First-principles data

cubic Co7Ti4Ge6 (Im-3m, No. 229) by MACE-MPA-0 (machine-learned potential) -> atomic volume 13.2 Å^3/atom
triclinic V6Ti2NaO13 (P1, No. 1) by PBE+U -> atomic volume 11.6 Å^3/atom
gamma-copper(I) iodide by GFN1-xTB (tight binding) -> atomic volume 29.7 Å^3/atom; vs experiment: volume 29.08 Å³/atom (diffraction)
SbNbS4 (Cmmm) by SevenNet-0 (machine-learned potential) -> atomic volume 23.9 Å^3/atom
K3GaO3 (C2/m) by MACE-MPA-0+D3(BJ) (machine-learned potential) -> atomic volume 17.8 Å^3/atom
hexagonal CuAl (P-6m2, No. 187), under uniaxial strain of -1% in the [1-100] direction by EAM (force field) -> atomic volume 12.8 Å^3/atom; vs experiment: unstrained CuAl (C2/m): volume 14.03 Å³/atom (diffraction)
orthorhombic GaIn2Sb3 (Imm2, No. 44), under uniaxial strain of +1.6% in the [010] direction by DFT-PBE -> atomic volume 35.0 Å^3/atom
monoclinic Sn2Ga2Ni3 (Cm, No. 8), under uniaxial strain of +1% in the [100] direction by MACE-MPA-0 (machine-learned potential) -> atomic volume 16.5 Å^3/atom
orthorhombic WMnSi2 (Amm2, No. 38) by PET-OMat-S (machine-learned potential) -> atomic volume 13.1 Å^3/atom
RhCo2Ni (Pmm2), -2.4% uniaxial strain along [010] by DFT-PBE -> atomic volume 11.7 Å^3/atom
orthorhombic Ge2ZrTiO6 (Pmm2, No. 25) by DFT-PBE -> atomic volume 13.9 Å^3/atom
rhombohedral ordered GaP0.5Sb0.5 (R3m, No. 160), biaxial ε∥ = -2%, (0001) plane by revTPSS -> atomic volume 23.7 Å^3/atom
orthorhombic Pb4CGe3 (Amm2, No. 38) by DFT (LDA) -> atomic volume 26.0 Å^3/atom
WSe3 (P-421m), +0.8% biaxial strain in the (001) plane by MACE-MPA-0+D3(BJ) (machine-learned potential) (remark: doubtful: it relaxed to a cell whose proportions differ from the given one's by over 8%) -> atomic volume 29.9 Å^3/atom
hexagonal TiAl (titanium aluminide) (P-6m2, No. 187), pressure: 8 GPa by AM05 -> atomic volume 15.3 Å^3/atom
tetragonal CuLa2S4 (I4/mmm, No. 139) by SevenNet-0 (machine-learned potential) -> atomic volume 21.9 Å^3/atom; vs experiment: CuLa2S4 (P21/c): volume 21.90 Å³/atom (diffraction)
alpha-boron suboxide, under uniaxial strain of -0.8% in the [1-100] direction by DFT-PBEsol -> atomic volume 7.3 Å^3/atom; vs experiment: unstrained B6O (R-3m): volume 7.34 Å³/atom (diffraction)
WSnS4 (Imma), -0.5% uniaxial strain along [010] by DFT (r2SCAN) -> atomic volume 22.8 Å^3/atom
rhombohedral MoNaO2 (R-3m, No. 166) by DFT-PBEsol -> atomic volume 10.2 Å^3/atom
orthorhombic NbTaAsSb (Imm2, No. 44), pressure: 7.5 GPa by DFT-PBEsol -> atomic volume 18.1 Å^3/atom
Hf3TiN4 (Pm-3m) by DFT-PBEsol -> atomic volume 10.9 Å^3/atom
tetragonal GeZrO4 (P-4m2, No. 115) by DFT-PBEsol -> atomic volume 10.6 Å^3/atom; vs experiment: GeZrO4 (I41/a): volume 10.41 Å³/atom (diffraction)
cubic Cr4FeMnS8 (F-43m, No. 216) by DFT-PBEsol (remark: not the ground state) -> atomic volume 17.2 Å^3/atom
Ru2AsSi (Fm-3m) by DFT-PBE -> atomic volume 13.7 Å^3/atom